Calculated properties

Q: What does r2SCAN meta-GGA give for Y substituting for Sc in LiSc2NbN4 (Fmm2) (1 in 8)?
A: The length of lattice vector a is 6.273 angstrom, the b-axis lattice constant is 9.110 angstrom, the length of lattice vector c is 6.279 angstrom, the ⟨dNN⟩ (dopant site, 6-fold coordination) is 2.318 angstrom and the lattice volume change on a per-atom basis is 2.610 %.

Q: What does r2SCAN meta-GGA give for monoclinic NiTi (#11)?
A: The length of lattice vector a is 2.907 angstrom, the b-axis lattice constant is 3.973 angstrom, the length of lattice vector c is 4.901 angstrom, the crystallographic density Dx is 6.543 g cm⁻³, the mean nearest-neighbor separation is 2.518 angstrom and the angle β between the conventional lattice vectors a and c is 107.1 degrees.
Experiment gives it a = 2.88, b = 4.115, c = 4.654 Å (B19' monoclinic martensite, 100 K, synchrotron powder XRD, on the paper's own axes) and a density of 6.45 g/cm³ (low-temperature phase, Nitinol, near-equiatomic).

Task: estimate the r2SCAN meta-GGA result for Tl2MnGeCl6 (R-3) (remark: not the ground state).
Answer: length of lattice vector a 7.260 angstrom and length of lattice vector c 17.42 angstrom

Q: What does r2SCAN meta-GGA give for Cu substituting for Fe (CuFe) in orthorhombic SrFe2In3 (#63) (1 in 8) (remark: not the ground state)?
A: The length of lattice vector a is 11.09 angstrom, the b-axis lattice constant is 9.031 angstrom, the length of lattice vector c is 5.471 angstrom, the ⟨dNN⟩ (dopant site, 8-fold coordination) is 2.780 angstrom and the lattice volume change on a per-atom basis is 0.126 %.

Q: What does r2SCAN meta-GGA give for tetragonal Ni23AsSi8 (#123)?
A: The length of lattice vector a is 7.013 angstrom and the length of lattice vector c is 6.881 angstrom.

Task: estimate the r2SCAN meta-GGA result for Sc8S4AsSe7 (C2) (far pair).
Answer: length of lattice vector a 16.63 angstrom, b-axis lattice constant 11.63 angstrom, length of lattice vector c 12.32 angstrom and minimum As–As separation 6.427 angstrom

Q: What does r2SCAN meta-GGA give for tetragonal Ba2Pt2InSnGe4 (#99) (remark: doubtful: the k-mesh, or the interpolation on it, may be too coarse)?
A: The length of lattice vector a is 4.700 angstrom and the length of lattice vector c is 10.63 angstrom.

Q: What does r2SCAN meta-GGA give for Ga2Al5As7 (Imm2)?
A: The length of lattice vector a is 4.014 angstrom, the b-axis lattice constant is 28.09 angstrom and the length of lattice vector c is 5.674 angstrom.

Q: What does r2SCAN meta-GGA give for Cu substituting for Ag (CuAg) in cubic Mg2NiAg (#225) (1 in 8)?
A: The length of lattice vector a is 6.308 angstrom, the ⟨dNN⟩ (dopant site, 8-fold coordination) is 2.675 angstrom and the lattice volume change on a per-atom basis is -1.126 %.

Q: What does r2SCAN meta-GGA give for As substituting for S (5-fold site) in SrYCuS3 (Cmcm) (1 in 18)?
A: The length of lattice vector a is 3.942 angstrom, the b-axis lattice constant is 13.02 angstrom, the length of lattice vector c is 10.27 angstrom, the avg. dopant–NN distance is 2.389 angstrom and the lattice volume change on a per-atom basis is 0.763 %.

Q: What does r2SCAN meta-GGA give for Ca substituting for Fe (CaFe) in tetragonal FeSi2 (#123) (1 in 8) (remark: doubtful)?
A: The length of lattice vector a is 2.790 angstrom, the length of lattice vector c is 5.170 angstrom, the ⟨dNN⟩ (dopant site, 8-fold coordination) is 2.669 angstrom and the lattice volume change on a per-atom basis is 9.668 %.

Task: estimate the r2SCAN meta-GGA result for Ru substituting for Ga (RuGa) in chalcopyrite CuGaSe2 (#122) (1 in 8).
Answer: length of lattice vector a 5.614 angstrom, length of lattice vector c 11.04 angstrom, ⟨dNN⟩ (dopant site, 4-fold coordination) 2.401 angstrom and lattice volume change on a per-atom basis -0.435 %

Task: estimate the r2SCAN meta-GGA result for Al substituting for Zn (AlZn) (5-fold site) in monoclinic CaPdZn2Ge (#5) (1 in 10).
Answer: length of lattice vector a 5.934 angstrom, b-axis lattice constant 10.57 angstrom, length of lattice vector c 4.162 angstrom, ⟨dNN⟩ (dopant site, 5-fold coordination) 2.508 angstrom and lattice volume change on a per-atom basis -0.004 %

Q: What does r2SCAN meta-GGA give for Si substituting for Al in CsAlTe2 (I4/mcm) (1 in 8)?
A: The length of lattice vector a is 9.219 angstrom, the length of lattice vector c is 7.170 angstrom, the ⟨dNN⟩ (dopant site, 4-fold coordination) is 2.705 angstrom and the lattice volume change on a per-atom basis is 0.104 %.

Task: estimate the r2SCAN meta-GGA result for Au substituting for Cd (AuCd) (site 1 of 2) in orthorhombic ordered Cd0.75Hg0.25S0.5Te0.5 (#38) (1 in 12).
Answer: length of lattice vector a 4.382 angstrom, b-axis lattice constant 8.690 angstrom, length of lattice vector c 12.55 angstrom, ⟨dNN⟩ (dopant site, 4-fold coordination) 2.619 angstrom and lattice volume change on a per-atom basis -0.973 %

Task: estimate the DFT (PBEsol) result for orthorhombic CdHgOSe (#29).
Answer: length of lattice vector a 6.690 angstrom, b-axis lattice constant 7.917 angstrom and length of lattice vector c 6.386 angstrom

Task: estimate the r2SCAN meta-GGA result for Pb substituting for Sr (PbSr) (10-fold site) in tetragonal Sr3SiO5 (#140) (1 in 12).
Answer: length of lattice vector a 6.894 angstrom, length of lattice vector c 10.78 angstrom, ⟨dNN⟩ (dopant site, 10-fold coordination) 2.858 angstrom and lattice volume change on a per-atom basis 0.424 %

Task: estimate the r2SCAN+rVV10 result for I substituting for S (IS) (site 3 of 4) in monoclinic TiMoS2Se2 (#6) (25% I).
Answer: length of lattice vector a 5.847 angstrom, b-axis lattice constant 3.379 angstrom, length of lattice vector c 12.74 angstrom, ⟨dNN⟩ (dopant site, 3-fold coordination) 2.789 angstrom and lattice volume change on a per-atom basis 4.623 %

Task: estimate the r2SCAN meta-GGA result for Ga substituting for Co (GaCo) (9-fold site) in trigonal HfCoAl (#157) (1 in 9).
Answer: length of lattice vector a 6.828 angstrom, length of lattice vector c 3.437 angstrom, ⟨dNN⟩ (dopant site, 9-fold coordination) 2.742 angstrom and lattice volume change on a per-atom basis 1.716 %

Task: estimate the HSE06 hybrid DFT result for orthorhombic MgCuVO4 (#63).
Answer: length of lattice vector a 5.692 angstrom, b-axis lattice constant 8.677 angstrom and length of lattice vector c 6.281 angstrom
In experiments on it, a = 5.693, b = 8.706, c = 6.279 Å (single crystal, single-crystal X-ray diffraction, on the paper's own axes).

Task: estimate the r2SCAN meta-GGA result for Mo substituting for vanadium (Mo_{V}) in hexagonal HfV6Ge6 (#191) (1 in 18).
Answer: length of lattice vector a 5.162 angstrom, length of lattice vector c 8.396 angstrom, ⟨dNN⟩ (dopant site, 10-fold coordination) 2.629 angstrom and lattice volume change on a per-atom basis 0.514 %

Task: estimate the r2SCAN meta-GGA result for Ag substituting for Ir (AgIr) in hexagonal Mg3Ir3ZnGa2 (#189) (1 in 9).
Answer: length of lattice vector a 7.341 angstrom, length of lattice vector c 2.880 angstrom, ⟨dNN⟩ (dopant site, 13-fold coordination) 2.856 angstrom and lattice volume change on a per-atom basis 1.584 %

Task: estimate the r2SCAN meta-GGA result for Al substituting for B (AlB) in cubic AgBC4N4 (#215) (1 in 4).
Answer: length of lattice vector a 5.847 angstrom, ⟨dNN⟩ (dopant site, 4-fold coordination) 1.956 angstrom and lattice volume change on a per-atom basis 5.468 %

Q: What does DFT (PBEsol) give for hexagonal CoNi7 (#187)?
A: The length of lattice vector a is 4.902 angstrom and the length of lattice vector c is 4.005 angstrom.